Calculated properties

## CaCuF4 (I4/mcm, No. 140), neutral calcium antisite on the copper site (Ca_Cu), supercell size: 24 atoms, reference: pure elements
SevenNet-l3i5 (machine-learned potential) results
formation energy: -6.36 eV

## beta-indium(II) selenide, two-dimensional crystal, 2 monolayers
PBE+D3(BJ) results
ionization potential: 5.66 eV

## AlB2-type yttrium diboride, neutral carbon interstitial (C_i), biaxial ε_∥ = -1% on (0001), 36 atoms/cell
LDA results
density of states within about 0.4 eV of the Fermi level: 0.318 states/eV per atom

## wurtzite CdTe (P63mc), (10-10) surface, 8.1 Å film
LDA results
electron affinity: 4.35 eV
expt.: CdTe (F-43m): electron affinity 4.28 eV

## Rb4B4Se5S7 (P1, No. 1)
PET-MAD-S 1.6+D3(BJ) (machine-learned potential) results
volume: 23.9 Å³ per atom

## V6BiSb3 (R3m, No. 160)
MS2 results
remark: doubtful: it includes the strain energy of another functional's geometry
energy of mixing from V3Sb2 and V3Bi2 in the R-3m structure: 14.25 meV/atom

## PtNiGeSi, film with its surfaces parallel to the (010) planes, thickness ≈ 12 Å
r2SCAN results
work function: 4.71 eV

## NbMo (Cmmm, No. 65)
PET-MAD-S 1.6 (machine-learned potential) results
formation energy: -0.04 eV per atom

## (110)-oriented half-Heusler MgCuSn surface, 4.4 Å thick
PBEsol results
mean distance to the nearest neighbour: 2.600 Å
distance between the film's outermost nuclei: 2.266 Å
shortest distance between two atoms: 2.594 Å

## CsRbSnI6 (F-43m, No. 216), gallium replacing tin (Ga_Sn), 1 in every 4 substituted
LDA results
computed gap between filled and empty levels: 0.000 eV

## vaesite (nickel disulphide), neutral nickel vacancy defect (Vac_Ni), 24-atom host supercell
PBEsol results
mean outward shift of the defect site's first shell of neighbours: 0.046 Å
largest shift of a host atom: 0.056 Å

## Ti2NbCN2 (Immm, No. 71)
PBE results
remark: doubtful: it includes the strain energy of another functional's geometry
formation energy: -1.29 eV per atom

## (010)-oriented Pt2Pd3 surface (Immm, No. 71), 7.9 Å thick
PBEsol results
work function: 5.34 eV

## hcp Cd (P63/mmc), (0001) surface, 10.6 Å film
PBE results
remark: doubtful: the k-mesh, or the interpolation on it, may be too coarse
density of states within about 0.2 eV of the Fermi level: 0.316 states/eV per atom

## NaLiTaNbO6 (R3, No. 146), potassium replacing sodium (K_Na), 1 in every 4 substituted
PBEsol results
remark: doubtful: it includes the strain energy of another functional's geometry
substitution energy: 0.33 eV

## W4Ni3 (Fmm2, No. 42)
vdW-DF-cx results
density of states within about 0.4 eV of the Fermi level: 0.835 states/eV per atom

## Li2CrO3 (Cc), (010) surface, 4.2 Å film
PBE results
surface energy: 0.90 J/m²

## MgCNi3 (Pm-3m, No. 221), phosphorus replacing carbon (P_C), 1 in every 8 substituted
PBEsol results
lattice constant a: 3.819 Å
mean distance from the doped site to its 6 nearest neighbours: 2.109 Å
change in volume per atom: 3.538 %

## InGa2AlO6 (Cm, No. 8), neutral oxygen vacancy defect (Vac_O) (next to 2 Al, 1 Ga and 1 In), 30-atom host supercell
HSE06@PBE results
computed widest gap near the Fermi level: 3.052 eV
computed gap between filled and empty levels: 3.052 eV

## B2 FeCo (Pm-3m), (110) surface, 7.9 Å film
EAM (force field) results
surface energy: 1.75 J/m²

## (010)-oriented In2GaAlAs4 surface (Cm, No. 8), 4.2 Å thick
PBEsol results
mean distance to the nearest neighbour: 2.454 Å
distance between the film's outermost nuclei: 2.882 Å
shortest distance between two atoms: 2.392 Å

## LaThRu6B4 (P6/mmm, No. 191)
PBEsol results
elastic constant C33: 376.6 GPa
elastic constant C44: 92.97 GPa
highest zone-centre vibration of the computed cell: 697.1 cm⁻¹
energy of mixing from ThRu3B2 and LaRu3B2 in the P6/mmm structure: -0.490 meV/atom
Poisson's ratio (Hill average): 0.309
longitudinal speed of sound in a polycrystal: 5.968 km/s

## CuTiSn (P63mc), (10-10) surface, 7.7 Å film
PBE results
surface energy: 1.32 J/m²

## (11-20)-oriented SnGeSeTe surface (R3m, No. 160), 4.2 Å thick
PBE results
ionization potential: 4.63 eV